DFT results

rhombohedral indium oxide; PBE; computed lowest direct bandgap: 1.297 eV [expt.: In2O3 (Ia-3): band gap = 2.6 eV]
Ge7C (P3m1), In atom occupying a Ge lattice site (InGe) (site 5 of 7), 1-in-28 replacement; SevenNet-0 (machine-learned potential); substitutional energy: 0.59 eV
MoSeTe (P6_3mc), sheet, number of layers: 2; r2SCAN+rVV10 (remark: doubtful); harmonic average of the effective mass of holes over crystal directions: 1.964 m_e
sodium manganese dioxide (P-1), neutral Na vacancy (VNa), supercell size: 24 atoms; PBEsol; M_tot per cell: 1 μ_B; max. atomic spin moment m_s: 3.503 μ_B
InAlPSb (R3m), (11-20) surface plane, 8.5 Å slab; HSE06@PBE; computed lowest direct bandgap: 1.723 eV
Ru2PtNi (C2/m), (010) surface, 5.4 Å film; PBE; mean nearest-neighbour distance: 2.501 Å; slab thickness d between the centres of the outermost atoms: 3.833 Å; separation of the closest pair of atoms: 2.478 Å
LuScSi2O7 (C2), neutral Lu interstitial (Lu(i)), 33-atom supercell, referenced to the pure elements; r2SCAN (remark: doubtful); E_form: 3.83 eV
InGaAlAs3 (Imm2), (010) surface plane, 8.2 Å slab; r2SCAN; ionisation energy: 5.26 eV
M'-type yttrium tantalate, (010) surface plane, 5.4 Å slab; PBE; electron affinity χ: 3.00 eV
ε-InSe (P-6m2), neutral In vacancy (site 1 of 2), 32-atom cell; PBE+D3(BJ); avg. 1NN radial relaxation around the defect (+ outward, − inward): -0.741 Å; maximum host-atom displacement: 1.348 Å
Li2PdP2O7 (Imma), F substituting for O (site 2 of 3), 1 in 14; PBE0@PBE (remark: doubtful); computed width of the largest electronic gap close to E_F: 2.112 eV
RbAuIBr2 (P-1), neutral Au on the I site (AuI), supercell size: 30 atoms; HSE06@PBE (remark: doubtful); computed width of the largest electronic gap close to E_F: 1.074 eV
Zn4TeS2Se (Pm); PBEsol; polycrystalline longitudinal sound velocity: 4.575 km/s; transverse sound velocity v_t of the polycrystalline aggregate: 2.421 km/s; θ_D^el: 287.1 K
CdAg (R-3m); PET-MAD-S 1.6 (machine-learned potential); volume: 18.8 A^3/atom [expt.: CdAg (Pm-3m): volume = 18.46 Å³/atom (diffraction)]
HfNbCN (R3m); PBEsol; electronic DOS in a window of about ±0.4 eV centered on the Fermi energy: 0.312 states/eV per atom
Mo4S2Se5Te (P3m1), Cl atom occupying a S lattice site (ClS) (site 1 of 2), 1-in-6 replacement; PBE+D3(BJ); substitutional energy: 1.06 eV